| formula | space group | case | functional | remark | result | observed |
|---|---|---|---|---|---|---|
| WNi | No. 123 | (110) facet, 11.3-Å-thick slab | PBEsol | - | E_vac − EF 4.49 eV | - |
| Ca2HfZrS6 | No. 26 | - | r²SCAN | doubtful: it includes the strain energy of another functional's geometry | alloy formation enthalpy from the Pnma parent compounds CaZrS3 and CaHfS3 0.190 meV atom⁻¹ | - |
| MoPBr | No. 186 | ultrathin sheet, number of layers: 1 | PBE+D3(BJ) | - | average nearest-neighbor distance 2.509 Å; vertical distance between the top and bottom atoms 3.443 Å; unit-cell edge length a 3.216 Å | - |
| W2S3Se | No. 164 | neutral Se(S) (site 2 of 3), 36-atom simulation cell, with respect to the elemental phases | r2SCAN+D3(BJ) | - | defect formation enthalpy ΔHf 0.54 eV | - |
| Mo3Se2S4 | No. 1 | ultrathin sheet, number of layers: 1 | LDA | - | computed band gap 1.70 eV | - |
| hcp Al | P63/mmc | (10-10) surface, 7.4 Å film | PBEsol | - | average nearest-neighbor distance 2.825 Å; separation of the film's two opposite outermost atomic planes 5.683 Å; closest atom–atom distance 2.820 Å | - |
| GeSiO4 | No. 65 | (010) facet, 9.2-Å-thick slab | PBE+D3(BJ) | doubtful: it includes the strain energy of another functional's geometry | surface energy per unit area 1.44 J/m2 | - |
| Ga2PSb | No. 115 | - | PBEsol | doubtful: the gap is so narrow that the bands may be crossed or inverted | computed band gap 0.09 eV | - |
| bct Sn | No. 139 | neutral C(i), 32-atom simulation cell, with respect to the elemental phases | PBEsol | - | defect formation enthalpy ΔHf 2.52 eV | - |
| In3GaP4 | No. 38 | Ti(In) (site 2 of 2), sublattice concentration 1/12 | r²SCAN | - | total magnetic moment per cell 1 μB; largest atomic spin magnetic moment 0.663 μB | - |
| Pd8SbI | P-4 | - | LDA | - | mean density of states in a window of roughly ±0.4 eV centred on EF 0.527 states/eV per atom | - |
| Hf3ZrO8 | No. 1 | - | PBE | - | unit-cell edge length a 5.062 Å; cell parameter along the b axis 5.092 Å; c 5.281 Å | - |
| Cu2TlTe2 | No. 139 | (101) facet, 11.7-Å-thick slab | r²SCAN | - | mean density of states in a window of roughly ±0.2 eV centred on EF 0.419 states/eV per atom | - |
| Ga3AlN4 | Pm | Sn substituting for Ga (site 3 of 3), 8.33% Sn | PBE | - | unit-cell edge length a 5.263 Å; cell parameter along the b axis 3.222 Å; c 5.578 Å; mean dopant-site bond length (CN = 4) 2.131 Å; ΔV_atom/V_atom 3.040 % | - |
| KNaTaNbO6 | Pmm2 | - | MACE-MPA-0 (machine-learned potential) | - | formation energy from the elements -2.69 eV atom⁻¹ | - |
| BeNi | Pm-3m | (110) surface, 5.5 Å film | r2SCAN+rVV10 | - | surface energy per unit area 2.79 J/m2 | - |
| FeNi4 | No. 71 | - | PET-OMat-S (machine-learned potential) | - | formation energy from the elements -0.04 eV atom⁻¹ | - |
| NbWS4 | No. 187 | neutral V(S) (next to 3 W), 24 atoms/cell | PBE+D3(BJ) | - | mean density of states in a window of roughly ±0.4 eV centred on EF 0.421 states/eV per atom | - |
| Cr3Te4 | No. 12 | - | PBEsol | - | mean density of states in a window of roughly ±0.2 eV centred on EF 0.432 states/eV per atom; spin polarisation near the Fermi level 34.81 %; largest atomic spin magnetic moment 3.136 μB | ordered moment = 2.68 μB (monoclinic, single crystal, for Cr, 3 K, field-dependent magnetization M(H)) |
| CdZn3O4 | No. 156 | (11-20) facet, 8.2-Å-thick slab | r²SCAN | - | computed band gap 1.33 eV | CdZn3O4 (alloy, P63mc): band gap = 2.46 eV (film, near-band-edge luminescence) |
| Mg2ZnO3 | No. 164 | Au(Zn), sublattice concentration 1/4 | PBEsol | - | substitution energy E_sub 4.72 eV | - |
| Ni | No. 225 | (001) facet, 21.1-Å-thick slab | LDA | - | E_vac − EF 4.97 eV | work function = 5.22 eV ((001) face) |
| Li2Ga | Cmcm | neutral Li vacancy (14-fold site), 36-atom cell | r²SCAN | - | average outward movement of the atoms coordinating the defect site -0.138 Å; maximum atomic displacement in the host lattice 0.731 Å | - |
| GeSi2O6 | No. 5 | - | PBE | - | unit-cell edge length a 8.806 Å; cell parameter along the b axis 4.999 Å; c 5.573 Å; ∠(a, c) of the conventional cell 90.66 ° | - |